DFT-LDA run on Cs2SiF6 [Fm-3m], +1% uniaxial strain along [111] finished: V/N = 17.9 Å3/atom [lab value: unstrained Cs2SiF6 (Fm-3m): volume 19.52 Å³/atom (diffraction)]
DFT (PBE) run on BST50 [Fm3̄m, No. 225], at a pressure of 2.5 GPa finished: V/N = 12.5 Å3/atom
DFT-LDA run on lithium titanium molybdenum oxide Li₂TiMoO₆ [R3̄, No. 148] finished: V/N = 9.6 Å3/atom
DFT (PBE) run on aluminum niobium carbide AlNbC₂ [P6̄m2, No. 187] finished: V/N = 12.4 Å3/atom